Q: What does r2SCAN+rVV10 with HSE06 band edges give for cubic CaO (100) with an orthorhombic GeAsSe (001) overlayer?
A: The valence band lineup (GeAsSe measured from CaO) is -0.360 eV and the conduction band lineup (GeAsSe measured from CaO) is -3.39 eV.

Task: estimate the r2SCAN+rVV10 with HSE06 band edges result for cubic YN (100) with a trigonal BaMg2Sb2 (0001) overlayer.
Answer: valence band lineup (BaMg2Sb2 measured from YN) 0.738 eV and conduction band lineup (BaMg2Sb2 measured from YN) 0.840 eV

Q: What does HSE06 with spin–orbit coupling give for an In0.625Ga0.375As/In0.4375Al0.1875Ga0.375As heterostructure, pseudomorphic on InP(001)?
A: The conduction band lineup (In0.4375Al0.1875Ga0.375As measured from In0.625Ga0.375As) is 0.275 eV, the valence band lineup (In0.625Ga0.375As measured from In0.4375Al0.1875Ga0.375As) is 0.108 eV, the calculated E_g(In0.625Ga0.375As) is 0.536 eV and the calculated E_g(In0.4375Al0.1875Ga0.375As) is 0.918 eV.

Q: What does r2SCAN+rVV10 give for CuSn2As3 [Cc]?
A: The compression modulus is 66 GPa.

Q: What does r2SCAN+rVV10 give for 1L-ZrSSe/1L-Mo0.25W0.75Se2?
A: The interface binding energy is 15.7 meV/Å², the interlayer distance is 3.51 angstrom and the dipole-induced potential step at the interface is 0.103 eV.

Q: What does r2SCAN+rVV10 with HSE06 band edges give for cubic ZnS (110) with a cubic NaF (100) overlayer?
A: The valence band lineup (NaF measured from ZnS) is -3.33 eV and the conduction band lineup (NaF measured from ZnS) is 2.10 eV.

Q: What does r2SCAN+rVV10 with HSE06 band edges give for cubic GaAs (110) with an orthorhombic CaTiO3 (001) overlayer?
A: The valence band lineup (CaTiO3 measured from GaAs) is -3.66 eV and the conduction band lineup (CaTiO3 measured from GaAs) is -1.04 eV.

Task: estimate the r2SCAN+rVV10 with HSE06 band edges result for Fm-3m NaI(100) on F-43m ScAuSn(100).
Answer: valence band lineup (NaI measured from ScAuSn) -3.63 eV and conduction band lineup (NaI measured from ScAuSn) 0.678 eV

Task: estimate the DFT (r2SCAN) result for ZrGa3 [I4/mmm].
Answer: E_f -0.51 eV atom⁻¹

Task: estimate the DFT (r2SCAN) result for ErIr3B2 [P6/mmm] (remark: 4f moments left out).
Answer: net magnetization 0.00 μB per atom

Q: What does r2SCAN+rVV10 give for a film of hexagonal LaCu2 (10-11) on hexagonal AlN (10-10) (remark: this method failed a lab check: work of separation)?
A: The interface separation energy is 1.93 J/m2.

Q: What does DFT (r2SCAN) give for B2 MgPd?
A: The V/N is 15.7 Å^3/atom.
Experimentally, it has a volume of 15.19 Å³/atom (diffraction).